Calculated properties

[PBE] AlGa2As3 in No. 44: K0 = 63 GPa
[LAK] AuNaC2N2 in No. 148 (remark: doubtful: it includes the strain energy of another functional's geometry): enthalpy of formation = -0.2 eV per atom
[LDA] BiTiSn2O6 in No. 225: atomic volume = 14 Å³/atom
[BLYP] Bi2Ba2O5 in No. 14, +2.4% (001) biaxial strain, out-of-plane dimension fixed: electron band mass = 0.58 mₑ
[PBE] rutile SnO2 in No. 136, +3% (001) biaxial strain, out-of-plane dimension fixed (remark: without LO-TO splitting): maximum zone-center phonon frequency (no LO-TO splitting) = 621 1/cm; vs measured: unstrained SnO2 (rutile, P42/mnm): highest zone-centre phonon = 779.2 cm⁻¹ (powder, Raman)
[PBEsol] ordered RuGe0.25Si0.75 in No. 146, +1.5% [0001] uniaxial strain: unit-cell edge length a = 6.634 angstrom, c = 8.379 angstrom, volumetric mass density = 8.755 g cm⁻³, average nearest-neighbor distance = 2.397 angstrom, shortest bond length from Ge to its first coordination sphere = 2.445 angstrom, distance from Ge to its farthest first-shell neighbor = 2.953 angstrom
[r2SCAN] body-centered cubic Pb: atomic volume = 31 Å³/atom; vs measured: Pb (Fm-3m): volume = 30.33 Å³/atom (diffraction)
[HSE06@PBE] ordered Ba0.75Sr0.25O in No. 221, +3% [001] uniaxial strain: calculated minimum vertical band gap = 3.560 eV
[SevenNet-l3i5 (machine-learned potential)] Mo2NbSe4 in No. 12: atomic volume = 20 Å³/atom
[PBE] ordered Sn0.5Si0.5O2 in No. 3, (100) plane strained biaxially by +0.8%: calculated VBM–CBM gap = 2.1 eV
[AM05] MoTiN2 in No. 164, (0001) plane strained biaxially by +1% (remark: doubtful): density of states within about 0.2 eV of the Fermi energy = 0.310 states/eV per atom
[SevenNet-l3i5 (machine-learned potential)] Co2RuSi6 in No. 164 (remark: without LO-TO splitting): maximum zone-center phonon frequency (no LO-TO splitting) = 430 1/cm
[MACE-MPA-0 (machine-learned potential)] YScN2 in P4/mmm: frequency of the lowest Γ-point optical mode (negative values denote imaginary frequencies) = -81.63 1/cm
[PBEsol] ordered Hf0.25Zr0.75Se2 in No. 25 (remark: doubtful: the gap is so narrow that the bands may be inverted): hole effective mass (harmonic mean over directions) = 0.242 mₑ
[PBEsol+SOC] 2H-Si0.5Ge0.5 (remark: doubtful: it includes the strain energy of another functional's geometry): energy relative to the Cm phase = 5.82 meV per atom
[CHGNet 0.3.0 (machine-learned potential)] NiFe2 in No. 164, (0001) plane strained biaxially by -3.6%: energy relative to the unstrained structure = 19.05 meV per atom, mean biaxial stress (tension positive) = -8.017 GPa
[MACE-MPA-0 (machine-learned potential)] AlRh4Zr2Sb in No. 166, (0001) plane strained biaxially by -1%: energy relative to the unstrained structure = 2.963 meV per atom, mean biaxial stress (tension positive) = -2.838 GPa
[HSE06@PBE] GeSi2N4 in No. 6, -1.5% [100] uniaxial strain: calculated minimum vertical band gap = 5.406 eV
[r2SCAN] Al2Zr5C3 in No. 166, -3% [11-20] uniaxial strain: c = 52.14 angstrom, volumetric mass density = 5.576 g cm⁻³, average nearest-neighbor distance = 2.421 angstrom, shortest bond length from Zr to its first coordination sphere = 2.233 angstrom, distance from Zr to its farthest first-shell neighbor = 2.399 angstrom, average transverse strain = 0.604 %
[HSE06] Hg5Zn3S7Se in P3m1: calculated minimum vertical band gap = 0.411 eV
[r2SCAN] fcc Sn: atomic volume = 27 Å³/atom; vs measured: Sn (I41/amd): volume = 27.05 Å³/atom (diffraction)
[LDA] YNbSe4 in P-6m2: enthalpy of formation = -1.0 eV per atom
[PBE] ordered NiSi0.75Ge0.25 in No. 6, (010) plane strained biaxially by -2.4%: atomic volume = 12 Å³/atom
[GW (G₀W₀@PBE)] W2SeTe3 in P3m1 (remark: doubtful): calculated minimum vertical band gap = 1.302 eV